DFT results

[HSE] Cs2InBiI6 (R-3): calculated VBM–CBM gap = 1.34 eV
[HSE] Ba2BiSbO6 (R-3), -1% biaxial strain in the (0001) plane: calculated VBM–CBM gap = 2.91 eV
[DFT-LDA] C4H6N4O3S2 (P-1): calculated VBM–CBM gap = 3.25 eV
[HSE] GaSb2Se (C2/m): calculated VBM–CBM gap = 0.67 eV
[r2SCAN+rVV10] Ta5WCo4 (P4/mmm), at 3 GPa: calculated VBM–CBM gap = 0.00 eV
[rSCAN] RbBaCl3 (P4/mbm): calculated VBM–CBM gap = 5.12 eV
[HSE] Ba2CdB2O6 (R-3m): calculated VBM–CBM gap = 4.99 eV
[r2SCAN+D3(BJ)] C6H3F3 (C2/c), at 6 GPa: calculated VBM–CBM gap = 4.40 eV
[r2SCAN+rVV10] SrTl2As2 (R-3m): calculated VBM–CBM gap = 0.00 eV
[HSE] rock-salt TaC (Fm-3m), ε_biax = -3.6% in the (111) plane: calculated VBM–CBM gap = 0.00 eV
[HSE] Cs2MnF6 (P-3m1), ε_biax = +1% in the (0001) plane: calculated VBM–CBM gap = 5.43 eV
[MS2] GaAs (P6_3/mmc), fixed AlAs cell: calculated VBM–CBM gap = 0.00 eV [lab value: unstrained GaAs (F-43m): band gap = 1.35 eV (direct)]
[r²SCAN] ordered Mg0.5Cd0.5Zn2Rh4Sn (I4/mmm): calculated VBM–CBM gap = 0.00 eV
[HSE12s] Mn5Fe (Cmmm): calculated VBM–CBM gap = 0.00 eV
[HSE] ordered Zn0.375Hg0.625Se0.5Te0.5 (Cm), 50% unlike-species pairs, P1 ordering: calculated VBM–CBM gap = 0.20 eV
[GW (G0W0 from PBE)] Ca2AsI (P3m1): calculated VBM–CBM gap = 2.95 eV
[HSE] Li2RaPbSe4 (I-42m): calculated VBM–CBM gap = 1.71 eV
[GGA-PBEsol] LuNiPb (P6_3mc), at 2 GPa: calculated VBM–CBM gap = 0.00 eV
[PBEsol+DMFT] MnPd5 (Cmmm): calculated VBM–CBM gap = 0.00 eV
[GGA-PBEsol] Sc6AsP2Sb3 (C2/m), -1.5% biaxial strain in (010), no Poisson relaxation: calculated VBM–CBM gap = 0.00 eV
[HSE] Zn3N2 (Fmmm), -3.6% uniaxial strain along [001], other dimensions held (remark: doubtful): calculated VBM–CBM gap = 0.41 eV [lab value: Zn3N2 (cubic anti-bixbyite, Ia-3): optical gap = 1.32 eV (film, optical transmittance and reflectance)]
[B3PW91] ZnTa2O6 (P4_2/mnm): calculated VBM–CBM gap = 4.71 eV [lab value: ZnTa2O6 (Pbcn): band gap = 4.36 eV]
[revTPSS] NiAg2CuIn2 (P3m1): calculated VBM–CBM gap = 0.00 eV
[SCAN] ordered Sn0.6Si0.4 (R-3m), ε_biax = +1% in the (0001) plane: calculated VBM–CBM gap = 0.00 eV
[r²SCAN] B20 CoSi (P213), -1% uniaxial strain along [111]: calculated VBM–CBM gap = 0.00 eV
[AM05] La4Zn2Mg (R-3m), fixed La4Zn2Al cell: calculated VBM–CBM gap = 0.00 eV
[HSEsol] Yb2Co3NiSi4 (C222): calculated VBM–CBM gap = 0.00 eV
[r²SCAN] BaMoF6 (R-3), applied [11-20]–[0001] shear of +2.25%: calculated VBM–CBM gap = 0.00 eV
[HSE] VTi2Si2C5 (P3m1), ε_biax = +3% in the (11-20) plane: calculated VBM–CBM gap = 0.00 eV
[DD-r2SCANH] C14H8Te2 (P2_1/c): calculated VBM–CBM gap = 3.58 eV
[HSEsol] Y4AlS3 (I4/mmm), fixed Y4InS3 cell: calculated VBM–CBM gap = 0.00 eV
[GGA-PBEsol] PdNi2InSb (P3m1), ε_biax = +3% in the (0001) plane: calculated VBM–CBM gap = 0.00 eV